Within DFT (PBEsol), a two-dimensional (2D) nanosheet of gallium telluride is found to have a calculated energy band gap of 1.33 eV.
AsK$_4$PZn (#160) (uniaxial ε_[11$\bar{2}$0] = +3%, ε$_⊥$ = 0) was studied in PBE0@PBE, where its calculated energy band gap equals 2.04 eV.
tetragonal potassium hexachlorostannate was studied in PBE0, where its calculated energy band gap equals 4.74 eV.
potassium niobate (#221) (constrained to the RbNbO$_3$ lattice) was studied in GW (G0W0 from PBE), where its calculated energy band gap equals 2.13 eV.
Within PBE+rVV10L, Ag$_4$NiPdSn$_2$ (#6) (under biaxial strain of +2% in the (001) plane, other dimensions fixed) is found to have a calculated energy band gap of 0.00 eV.
Ga$_4$SSe$_2$Te (#8) (biaxially strained by +2.4% in the (001) plane) was studied in DFT (PBEsol), where its calculated energy band gap equals 0.48 eV.
TaNbW2Se8 (P-6m2) was studied in r2SCAN+D3(BJ), where its calculated energy band gap equals 0.00 eV.
Within r2SCAN+rVV10, ordered Mg$_{0.5}$Zn$_{0.5}$O (#166) is found to have a calculated energy band gap of 3.32 eV. In experiments on Mg0.5Zn0.5O (alloy), the band gap is 4.5 eV (film).
Pb$_4$Pt (#125) (under an applied pressure of 1.5 GPa) was studied in DFT (PBE), where its calculated energy band gap equals 0.00 eV. As measured, Pb4Pt (P4/nbm) at ambient pressure has a band gap of 0 eV (a metal, no gap).
Within r2SCAN+rVV10, ZrTaC2 (R-3m) (+2.4% shear strain between [0001] and [1-100]) is found to have a calculated energy band gap of 0.00 eV.
samarium monosulfide (#225) was studied in HSE03, where its calculated energy band gap equals 0.00 eV. Experimentally, it has a band gap of 0.2 eV.
As$_2$B$_3$GaN$_2$ (#25) was studied in HSE06@PBE, where its calculated energy band gap equals 0.75 eV.
Within PBE0@PBE, a two-dimensional (2D) nanosheet of ordered WS$_{1.5}$Se$_{0.5}$ (in-plane ε$_{xx}$ = ε$_{yy}$ = +2%) is found to have a calculated energy band gap of 2.51 eV.
tantalum pentoxide (#8) (under +2.25% shear between [001] and [010]) was studied in DFT-LDA, where its calculated energy band gap equals 3.05 eV. Experimentally, Ta2O5 (phase not stated) has a band gap of 4.0 eV (n-type).
GaB5P6 (Cm) (+1.5% biaxial strain in the (001) plane, other dimensions held) was studied in GFN1-xTB (tight binding), where its calculated energy band gap equals 0.37 eV.
Cu$_2$LiP$_2$ (#139) (+1.2% strain applied along the [001] axis) was studied in DFT (PBE), where its calculated energy band gap equals 0.00 eV.